Computed values

rhombohedral Hf4Mo [R-3m, No. 166] was studied in PET-OMat-S (machine-learned potential), where its stiffness matrix element C44 equals 34.87 GPa, its Poisson's ratio (Hill) equals 0.338, its longitudinal sound velocity v_l (polycrystalline) equals 3.586 km/s, its shear sound speed (polycrystalline) equals 1.772 km/s and its Debye characteristic temperature from elastic data equals 215.7 K.
high-pressure clinoenstatite (MgSiO3) [C2/c] (-1% biaxial strain in the (100) plane) was studied in rigid-ion Morse (force field), where its average in-plane stress (tensile positive) equals -1.873 GPa.
tetragonal Rb2NiF5 [P4/mmm, No. 123] (ferromagnetically ordered) was studied in r2SCAN meta-GGA, where its net magnetic moment μ equals 0.1 μB/atom.
Mn2AlB2 MAB phase [Cmmm, No. 65] ((100) biaxial strain, ε = -1.2%) was studied in optB88-vdW, where its net magnetic moment μ equals 0.1 μB/atom.
tetragonal CaTiN2 [I4_1/amd, No. 141] was studied in HSE06 hybrid DFT (remark: doubtful), where its calculated minimum direct energy gap equals 0.383 eV.
Within SevenNet-l3i5 (machine-learned potential), monoclinic IrCo4Ni3 [C2/m, No. 12] is found to have a formation energy of 0.0 eV/atom.
Experimentally, N2 (Pa-3) has an optical gap of 8.5 eV (film, 6 K, VUV absorption). Within sX-LDA, γ-nitrogen (N) is found to have a calculated electronic band gap of 8.8 eV.
Within HSE06 hybrid DFT, hexagonal MnPd3 [P6_3/mmc, No. 194] is found to have a calculated electronic band gap of 0.0 eV.
pyrochlore Y2Zr2O7 was studied in HSE06 hybrid DFT, where its calculated electronic band gap equals 4.5 eV.
tetragonal HfSiSe [P4/nmm, No. 129] ((100) biaxial strain, ε_∥ = +2%, ε_⊥ = 0) was studied in r2SCAN meta-GGA, where its average nearest-neighbor distance ⟨d_NN⟩ equals 2.708 Å, its shortest bond length from Si to its first coordination sphere equals 2.575 Å and its maximum distance from Si to its first-shell neighbors equals 2.798 Å.
orthorhombic C2H2N2S2 [Pbca, No. 61] (at p = 4.5 GPa) was studied in r2SCAN+D3(BJ) (remark: doubtful: the cells may differ in a second way, such as a distortion that only some of them made, so their differences needn't come from the stated change; without LO-TO splitting), where its highest-frequency Γ mode without LO–TO splitting equals 3224 cm-1.
monoclinic VSnS2Se2 [Pm, No. 6] ((100) biaxial strain, ε = +4.5%) was studied in rev-vdW-DF2, where its density of electronic states g(E) within roughly 0.2 eV on either side of the Fermi level equals 0.580 states/eV per atom, its spin polarization P close to the Fermi level equals 22.36 %, its highest spin magnetic moment among all atomic sites equals 0.693 Bohr magnetons, its E(ε) − E(0) equals 29.13 meV per atom and its average in-plane stress (tensile positive) equals 4.436 GPa.
Within M06-HF, antifluorite Mg2C is found to have a calculated minimum direct energy gap of 6.213 eV.
tetragonal NaSnTe2 [I4/mcm, No. 140] was studied in SevenNet-l3i5 (machine-learned potential), where its V/N equals 31 Å^3/atom.
monoclinic Mg3Y2Co2 [C2/m, No. 12] was studied in DFT (PBEsol), where its formation energy equals -0.1 eV/atom.
Within AM05, cubic CoNiAl2 [Fm-3m, No. 225] is found to have a net magnetic moment μ of 0.0 μB/atom.
Within HSE06 hybrid DFT, orthorhombic AlB4As3P2 [Fmm2, No. 42] is found to have a calculated electronic band gap of 0.4 eV.
tetragonal Mo2B was studied in r2SCAN meta-GGA, where its density of electronic states g(E) within roughly 0.2 eV on either side of the Fermi level equals 0.648 states/eV per atom.
Within r2SCAN meta-GGA, monoclinic Hf4Pt3Au [Pm, No. 6] is found to have a Debye characteristic temperature from elastic data of 237.7 K.
Within BEEF-vdW, CoSnO3 [R-3] (-2% uniaxial strain along [0001]) is found to have a net magnetic moment μ of 0.6 μB/atom.
orthorhombic Hf2BAs [Cmcm, No. 63] was studied in PET-OMAD-S (machine-learned potential), where its formation energy equals -0.8 eV/atom.
Within DFT-LDA, UPtSn [P-62m] is found to have a density of electronic states g(E) within roughly 0.2 eV on either side of the Fermi level of 2.587 states/eV per atom, a spin polarization P close to the Fermi level of 71.89 % and a highest spin magnetic moment among all atomic sites of 2.147 Bohr magnetons.
Co7Al [Fm-3m] was studied in PBEsol+SOC, where its net magnetic moment μ equals 1.2 μB/atom.
Within DFT (PBEsol), tetragonal Sc3Co2Zn [P4/mmm, No. 123] (spin-unpolarized) is found to have a V/N of 16 Å^3/atom.